DFT results

Task: estimate the r2SCAN+D3(BJ)-ATM result for C8H10Se4 (P21).
Answer: volume 12.6 Å³ per atom

Task: estimate the PBEsol result for InCoZrMg (P4222).
Answer: volume 17.6 Å³ per atom

Q: What does BEEF-vdW give for AgPd4Mo (Pmmm)?
A: The volume is 16.0 Å³ per atom.

Task: estimate the HSE06 result for PbRuLaSi (P21/m).
Answer: volume 22.1 Å³ per atom

Measurements on CaGe2O5 (P1) at ambient pressure find a volume of 11.28 Å³/atom (diffraction).
Task: estimate the PBEsol result for titanite-type CaGe2O5 (C2/c) (at 8 GPa).
Answer: volume 10.8 Å³ per atom

Task: estimate the Tersoff (force field) result for Ge7Si (P-4m2) (+2% [100] uniaxial strain).
Answer: volume 22.6 Å³ per atom

Task: estimate the SevenNet-l3i5 (machine-learned potential) result for MnH2 (manganese dihydride) (I4/mmm) (at 15 GPa) (remark: not the ground state).
Answer: volume 5.5 Å³ per atom

Task: estimate the MACE-MPA-0 (machine-learned potential) result for Sn2LaNaO6 (P4/mmm).
Answer: volume 13.6 Å³ per atom

Q: What does vdW-DF3-opt2 give for NbScCN (P-6m2)?
A: The volume is 11.2 Å³ per atom.

Task: estimate the MACE-MPA-0 (machine-learned potential) result for CuGeBi2 (I-42d).
Answer: volume 30.4 Å³ per atom

Q: What does PET-OMat-S (machine-learned potential) give for Ga2CuPd4Mn (P4/mmm) (at 1.5 GPa)?
A: The volume is 14.3 Å³ per atom.

Task: estimate the MACE-MPA-0 (machine-learned potential) result for Ni5Pt4 (I4/mmm).
Answer: volume 13.2 Å³ per atom

Q: What does r2SCAN give for HfSi5N8 (I-4) ((001) plane strained biaxially by +1%)?
A: The volume is 10.5 Å³ per atom.

Task: estimate the r2SCAN+rVV10 result for CoLaAs (I41md).
Answer: volume 20.1 Å³ per atom

Task: estimate the HSE06 result for Pb3Sn3STe5 (Cm) ((001) plane strained biaxially by -0.8%).
Answer: volume 32.3 Å³ per atom

Task: estimate the SevenNet-l3i5 (machine-learned potential) result for Zn2MgSe2Te (P3m1).
Answer: volume 26.8 Å³ per atom